| formula | symmetry | case | theory | remark | result | observed |
|---|---|---|---|---|---|---|
| MgSiN₂ | R-3m | - | revPBE | - | volume per atom 8.7 Å3/atom | - |
| RbBiO₃ | Pm-3m | - | r2SCAN meta-GGA | - | electronic DOS in a window of about ±0.2 eV centered on the Fermi energy 0.367 states/eV per atom; isotropic shear modulus μ (Hill approximation) 80.08 GPa; isotropic Young's modulus in the Voigt–Reuss–Hill (VRH) scheme 190.9 GPa; second-order elastic constant C11 254.8 GPa; second-order elastic constant C12 27.55 GPa; second-order elastic constant C44 63.16 GPa | - |
| PtInAl | F-43m | - | PET-OMat-S (machine-learned potential) | without LO-TO splitting | highest phonon wavenumber at q = 0 (without LO–TO splitting) 199 cm-1 | - |
| Eu₃CoO₄ | Pm-3m | - | DFT (PBE) | - | K0 108 GPa | - |
| Fe₃Sn | P6₃/mmc | nonmagnetic calculation | RPBE | - | electronic DOS in a window of about ±0.2 eV centered on the Fermi energy 2.947 states/eV per atom | - |
| ordered Ge₁.₅Si₁.₅N₄ | Cc | under biaxial strain of +1% in the (010) plane | DFT (PBE) | - | average electron effective mass 0.36 m0 | - |
| PtNiGa₂ | P4/mmm | under biaxial strain of +1.2% in the (001) plane | DFT (PBE) | - | electronic DOS in a window of about ±0.2 eV centered on the Fermi energy 0.468 states/eV per atom | - |
| SiO2 | P6222 | +1.5% biaxial strain in the (11-20) plane | DFT (PBE) | doubtful | E_strain 3.865 meV/atom | - |
| ordered Sn₀.₂₅Si₀.₂₅Ge₀.₅ | R3m | -3% (0001) biaxial strain, out-of-plane dimension fixed | r2SCAN meta-GGA | - | electronic DOS in a window of about ±0.2 eV centered on the Fermi energy 0.070 states/eV per atom | - |
| TaWMoAl | F-43m | - | EAM (force field) | without LO-TO splitting | highest phonon wavenumber at q = 0 (without LO–TO splitting) 282 cm-1 | - |
| LaYAl₂O₆ | I-42m | - | DFT (PBEsol) | - | directionally averaged hole effective mass (harmonic mean) 1.058 m0 | - |
| Al₃PAs₂ | Imm2 | - | DFT (PBEsol) | - | volume per atom 22.0 Å3/atom | - |
| NiVNb₂O₈ | Cm | - | PBE+U | - | magnetization M 0.08 μ_B/atom | - |
| ordered Mg₀.₅Zn₀.₅O | Pm | under biaxial strain of -1.5% in the (001) plane | DFT-LDA | - | average electron effective mass 0.27 m0 | - |
| ordered W₀.₅Mo₀.₅S₂ | - | isolated sheet, both in-plane lattice constants changed by -1.5% | DFT (PBEsol) | - | calculated smallest direct gap 1.843 eV | - |
| AgCrS₂ | C2/m | under biaxial strain of -2.4% in the (001) plane | DFT (PBEsol) | - | first-shell S bond distance (max.) 2.342 angstrom | - |
| Cs₂MnCoI₆ | P-3m1 | - | DFT (PBE) | - | calculated electronic band gap 0.00 eV | - |
| Hg3Se2Te | P-3m1 | - | r2SCAN meta-GGA | doubtful | electronic DOS in a window of about ±0.2 eV centered on the Fermi energy 0.447 states/eV per atom | - |
| Pd₈In₃Sb | P-6m2 | - | MACE-MPA-0 (machine-learned potential) | - | volume per atom 17.4 Å3/atom | - |
| Sr3ZrSn2O9 | Cmmm | -1% biaxial strain in the (010) plane | DFT (PBEsol) | - | average electron effective mass 0.32 m0 | - |
| InGaAl2P4 | P3m1 | - | DFT (PBEsol) | - | volume per atom 21.5 Å3/atom | - |
| ordered NaTa₀.₅Nb₀.₅O₃ | R-3 | -1% uniaxial deformation along [0001] | DFT (PBE) | doubtful | directionally averaged hole effective mass (harmonic mean) 3.571 m0 | - |
| Pb₂TiSnO₆ | P4/mmm | at 9 GPa | HSEsol | - | calculated electronic band gap 2.99 eV | - |
| ordered In₀.₅Ga₀.₅Te | I4/mcm | under a pressure of 4 GPa, starting symmetry P4/ncc | r2SCAN meta-GGA | - | density ρ 6.707 g cm⁻³; avg. NN distance rNN 2.802 angstrom; d_min(Ga–any atom) 2.630 angstrom | - |
| bct Sn | I4/mmm | -2.4% biaxial strain in the (110) plane | r2SCAN meta-GGA | - | unit-cell edge length a 3.556 angstrom; cell length c 4.273 angstrom; density ρ 7.310 g cm⁻³; avg. NN distance rNN 3.240 angstrom; minimum first-shell distance around Sn 3.240 angstrom; first-shell Sn bond distance (max.) 3.556 angstrom | unstrained Sn (I4/mmm): a = 3.182, c = 5.831 Å (diffraction); unstrained Sn (white tin (tetragonal), I41/amd): density = 7.31 g/cm³ |
| SrCa3Zn2N4 | Amm2 | - | SevenNet-0 (machine-learned potential) | - | volume per atom 17.2 Å3/atom | - |
| AlBN₂ | Amm2 | at 4 GPa | PBE+D3(BJ) | - | unit-cell edge length a 5.762 angstrom; b-axis lattice constant 2.758 angstrom; cell length c 14.95 angstrom; density ρ 2.760 g cm⁻³; avg. NN distance rNN 1.554 angstrom; minimum first-shell distance around B 1.375 angstrom | - |
| LiTaO3 | R3 | R3 order with 71% unlike pairs | DFT (PBE) | - | energy per atom referenced to the R3c atomic arrangement 71.98 meV/atom | - |
| SrTiO3 | Imma | -1.6% biaxial strain in the (001) plane | DFT (PBE) | - | softest optical mode frequency at q = 0 (negative if unstable) -118.2 cm-1; mean high-frequency relative permittivity 6.325; n_avg (long-wavelength limit, mean over directions) 2.515 | unstrained SrTiO3 (Pm-3m): refractive index = 2.49; unstrained SrTiO3 (perovskite, Pm-3m): electronic permittivity = 5.2 |
| SnCd₃Se₂Te₂ | Pm | - | DFT-LDA | - | electronic DOS in a window of about ±0.2 eV centered on the Fermi energy 0.271 states/eV per atom | - |
| rock-salt YAs | Fm-3m | - | PET-MAD-S 1.6 (machine-learned potential) | without LO-TO splitting | highest phonon wavenumber at q = 0 (without LO–TO splitting) 180 cm-1 | - |
| ScBiSe2Te | R3m | - | PBE+D3(BJ) | doubtful | average electron effective mass 0.62 m0 | - |